| formula | symmetry | case | functional | remark | calculated minimum vertical band gap [eV] | observed |
|---|---|---|---|---|---|---|
| Sb2O3 | Pccn, orthorhombic | - | r²SCAN+D3(BJ) | - | 2.503 | optical gap = 3.32 eV (taking the transition as direct, at an unstated temperature, by diffuse reflectance, on a powder) |
| (100) AgCuAl2Te4 surface | I-42m, tetragonal | thickness t = 9.1 Å | N12 | - | 0.776 | - |
| SiS2 | - | (010) slab, thickness of about 12 Å, with substitution of the outermost S by Te | DFT-PBEsol | - | 1.868 | - |
| (110) BeCdSe2 surface | Pmc21, orthorhombic | thickness t = 13.5 Å | hybrid DFT (HSE06) | - | 2.764 | - |
| (111) K2NiF6 surface | Fm-3m, cubic | thickness t = 14.0 Å | r²SCAN+rVV10 | - | 2.497 | - |
| GaAl3PSb3 | R3m, rhombohedral | - | hybrid DFT (HSE06) | doubtful | 0.203 | - |
| (11-20) CaZnSi surface | P63/mmc, hexagonal | thickness t = 4.2 Å | r²SCAN+rVV10 | - | 0.266 | - |
| (010) TlInF3 surface | C2/m, monoclinic | thickness t = 6.5 Å | hybrid DFT (HSE06) | - | 2.744 | - |